Computed values

cubic IrSrBa<sub>2</sub>O<sub>6</sub> (Fm-3m), uniaxially strained by -3% along [001] | DFT (PBEsol) (remark: not the ground state) | spin polarisation in the vicinity of the Fermi level: 25.41 % | applied uniaxial stress (σ > 0 for tension): -8.490 GPa
rhombohedral Zn<sub>4</sub>MgS<sub>4</sub>Se (R3m) | DFT (PBEsol) | directional harmonic mean hole mass ⟨1/m<sub>h</sub>*⟩⁻¹: 0.399 mₑ
rhombohedral ZnMgSiGeO<sub>6</sub> (R3), biaxially strained by -1.5% in the (0001) plane | DFT (r2SCAN) (remark: doubtful) | directional harmonic mean hole mass ⟨1/m<sub>h</sub>*⟩⁻¹: 3.362 mₑ
MoSeS (P-3m1) | HSE06@PBE | calculated electronic band gap: 1.1 eV [observed: MoSeS (Janus 1H monolayer, P3m1): optical gap = 1.75 eV (monolayer, 77 K, photoluminescence)]
rhombohedral FeBiO<sub>3</sub> (R3c) | hybrid DFT (HSE06) | calculated direct band gap: 3.478 eV | maximum atom-resolved spin moment: 4.118 Bohr magnetons [observed: ordered moment = 3.8 μB (for Fe, approximate)]
orthorhombic HfZrPb<sub>2</sub>O<sub>6</sub> (Amm2) | DFT (PBE) (remark: doubtful: it includes the strain energy of another functional's geometry) | formation enthalpy: -2.5 eV per atom
trigonal GeTaCSn (P3m1), 2 GPa | DFT (PBEsol) | length of lattice vector a: 3.368 Å | unit-cell edge length c: 22.71 Å | density: 8.580 g/cm³ | ⟨d<sub>NN</sub>⟩: 2.287 Å | shortest Ge–neighbor distance in the first coordination shell: 2.628 Å | maximum first-shell bond length around germanium: 3.368 Å
monoclinic IrNb<sub>3</sub>Si<sub>4</sub> (Pm) | DFT (LDA) | formation enthalpy: -0.5 eV per atom
Hf3ZrS8 (P-42m) | SevenNet-l3i5 (machine-learned potential) | formation enthalpy: -1.3 eV per atom
orthorhombic Ru<sub>2</sub>AlKO<sub>6</sub> (Imm2), biaxially strained by -0.5% in the (001) plane | r²SCAN+rVV10 (remark: doubtful: the average over energy may be far from the value at the Fermi level itself, and can even change the other way) | DOS near E<sub>F</sub> (about ±0.2 eV): 0.583 states/eV per atom
monoclinic InScY<sub>2</sub>N<sub>4</sub> (Cm), uniaxially strained by -2.25% along [100], zero transverse strain | DFT (PBE) | directional harmonic mean hole mass ⟨1/m<sub>h</sub>*⟩⁻¹: 0.622 mₑ | strain energy: 7.264 meV/atom | applied uniaxial stress (σ > 0 for tension): -7.493 GPa
monoclinic TiGe<sub>2</sub>O<sub>6</sub> (C2), biaxially strained by -2% in the (010) plane | rigid-ion Morse (force field) | strain energy: 1.422 meV/atom | average in-plane normal stress (+ tensile, − compressive): -0.677 GPa
rhombohedral ordered LiCl<sub>0.5</sub>I<sub>0.5</sub> (R-3m), biaxially strained by -3.6% in the (10-10) plane | PET-MAD-S 1.6 (machine-learned potential) | V/N: 21 Å³/atom
GaBP2 (R3m) | DFT (PBE) | bulk elastic modulus: 104 GPa
1T-PdSe<sub>2</sub>, 3 GPa | DFT (PBEsol) | V/N: 19 Å³/atom [observed: PdSe2 (Pbca) at ambient pressure: volume = 21.20 Å³/atom (diffraction)]
monoclinic Cr<sub>2</sub>SrF<sub>8</sub> (C2/m) | PBE+U | formation enthalpy: -3.1 eV per atom